Compound & Symmetry & Case & Method & Remark & Theoretical direct band gap [eV] & lab value \\
\hline
orthorhombic ScGaO$_3$ & Pnma & - & GGA-PBE & - & 4.092 & - \\
orthorhombic ordered W$_{0.75}$Mo$_{0.25}$S$_2$ & Pmm2 & -2.4% (010) biaxial strain & GW (G0W0@PBE) & - & 1.679 & W0.75Mo0.25S2 (alloy, P63/mmc): optical gap = 1.9 eV (1 layer, reflectance contrast at room temperature) \\
hexagonal SnO$_2$ (tin dioxide) & P6$_2$22 & at the lattice parameters of TiO$_2$ & HSE & - & 3.864 & unstrained SnO2 (P42/mnm): band gap = 3.54 eV \\
hexagonal lanthanum chloride & - & - & WC & - & 3.856 & band gap = 7.0 eV \\
Mg4H2O5 & P-3m1 & +1.5% uniaxial strain along [1-100] & GW (G0W0@PBE) & - & 6.834 & - \\
Li2TaNbO6 & R3 & -1.2% biaxial strain in the (0001) plane & PW91 & - & 3.602 & - \\
PbAl2HfO6 & I-42m & at 20 GPa & GGA-PBEsol & - & 2.965 & - \\
theta-alumina & - & - & WC & - & 4.633 & Al2O3 (α (corundum), R-3c): band gap = 9.0 eV (approximate value) \\
Na4SbVAs4 & I222 & - & MS2 & - & 1.430 & - \\
TlReS4 & I41/amd & on the lattice of CsReS4 & PBE0@PBE & - & 2.647 & - \\
rhombohedral In$_2$PBr & R3m & - & DFT-LDA & - & 1.181 & - \\
trigonal Se (selenium) & P3$_1$21 & +1.5% (0001) biaxial strain & HSE06@PBE & - & 1.270 & unstrained Se (P3221): smallest direct gap = 1.95 eV (at an unstated temperature) \\
trigonal ordered W$_{0.5}$Mo$_{0.5}$SeTe & P3m1 & - & GW (G0W0@PBE) & doubtful & 1.617 & - \\
rhombohedral barium titanate & - & - & GW (G0W0@PBE) & - & 4.215 & BaTiO3 (tetragonal, P4mm): smallest direct gap = 3.05 eV (single crystal, 298 K, from k^2 extrapolation, optical absorption edge) \\
M'-yttrium tantalate & - & - & HSE06@PBE & - & 6.371 & YTaO4 (C2/c): optical gap = 5.0 eV (single crystal, absorption edge from Tauc plots of polarized transmittance) \\
rhombohedral AlBiO$_3$ & R$\bar{3}$ & +1.2% (0001) biaxial strain & PBEsol+D3 & doubtful: it relaxed to a cell whose proportions differ from the given one's by over 8% & 2.675 & - \\
orthorhombic ordered Al$_2$Ge$_{0.5}$Si$_{0.5}$S$_5$ & Pmn2$_1$ & +0.8% (001) biaxial strain & HSE06@PBE & - & 3.041 & - \\
α-PbO & P4/nmm & - & GW (G0W0@PBE) & - & 2.283 & smallest direct gap = 2.84 eV (300 K, optical absorption) \\
orthorhombic AlB$_3$N$_3$P & Imm2 & pressurized to 4.5 GPa & HSE06@PBE & - & 2.887 & - \\
HfWO5 & I4mm & - & GGA-PBE & - & 1.530 & - \\
CuGaSSe & Cc & +1.5% biaxial strain in the (001) plane & PBE+D4 & - & 0.219 & unstrained CuGaSSe (I-42d): optical gap = 1.92 eV (temperature not clearly stated, probably 77 K, absorption) \\
cubic cesium lead bromide & - & pressurized to 0.5 GPa & GGA-PBEsol & - & 1.534 & - \\
MgPbO$_2$ & - & isolated sheet, biaxially strained in plane by +1.5% & PBE0@PBE & - & 5.069 & - \\
tetragonal ZrSiO$_4$ (zirconium silicate) & P$\bar{4}$2$_1$m & pressurized to 2.5 GPa & GGA-PBE & - & 2.697 & - \\